Simulation summary

At the r2SCAN+rVV10 level, H2OF3 in P2 shows a V/N of 10.2 Å³/atom. At the r2SCAN+rVV10 level, Ga4SnS4 in Pa-3 shows a V/N of 22.1 Å³/atom. At the r2SCAN+rVV10 level, CaPtSi in Pnma shows a V/N of 18.4 Å³/atom. According to r2SCAN+rVV10, Sn2GeSe3 in P3m1 has a V/N of 25.6 Å³/atom. At the DFT (PBEsol) level, InCa3N in Pm-3m shows a V/N of 23.3 Å³/atom. According to r2SCAN+rVV10, BiTeIO6 in P21 has a V/N of 14.8 Å³/atom. At the DFT (r2SCAN) level, Fe3Sn2Sb in P6/mmm shows a V/N of 18.6 Å³/atom. According to r2SCAN+rVV10, K3Nb3O6(BO3)2 in P31m has a V/N of 13.1 Å³/atom. When it is measured, the volume is 13.16 Å³/atom (diffraction). At the r2SCAN+D4 level, hexagonal gallium telluride shows a V/N of 30.7 Å³/atom. Experimentally, GaTe (C2/m) has a volume of 29.94 Å³/atom (diffraction). According to DFT (r2SCAN), TiS3 in P21/m has a V/N of 19.3 Å³/atom. Experiment gives TiS3 (P21/m) a volume of 18.12 Å³/atom (293 K, diffraction). According to rev-vdW-DF2, MoI4F2 in I4/mmm has a V/N of 31.9 Å³/atom. According to DFT (r2SCAN), NaInS2 in I-42d has a V/N of 26.5 Å³/atom. Experimentally, NaInS2 (R-3m) has a volume of 20.76 Å³/atom (diffraction). At the r2SCAN+rVV10 level, BiNaP2S6 in Pc shows a V/N of 22.2 Å³/atom. According to r2SCAN+rVV10, Tl6Ca2N in P-3m1 has a V/N of 25.9 Å³/atom. According to DFT (r2SCAN), SrPdH2 in P4/mmm has a V/N of 13.6 Å³/atom. According to DFT (PBEsol), YRu2Si2 in I4/mmm has a V/N of 16.3 Å³/atom. According to DFT (r2SCAN), ZrTlS2 in P63/mmc has a V/N of 24.2 Å³/atom. At the r2SCAN+rVV10 level, clinopyroxene zinc metasilicate in C2/c shows a V/N of 10.9 Å³/atom. In the lab, ZnSiO3 (C2/c) shows a volume of 11.05 Å³/atom (diffraction). According to DFT (r2SCAN), Ca2LaGeN in P4/mmm has a V/N of 23.1 Å³/atom. According to DFT (r2SCAN), PtSi2P2 in P21 has a V/N of 16.8 Å³/atom. At the r2SCAN+rVV10 level, AuCsO in Cmcm shows a V/N of 29.1 Å³/atom. Experiment gives AuCsO (I4/mmm) a volume of 26.54 Å³/atom (diffraction). According to DFT (r2SCAN), Hf3Ba4PoO12 in I4/m has a V/N of 15.1 Å³/atom. At the r2SCAN+rVV10 level, Ta2KS4 in Pm shows a V/N of 22.6 Å³/atom. According to r2SCAN+rVV10, LuNaKF5 in C2/m has a V/N of 14.8 Å³/atom.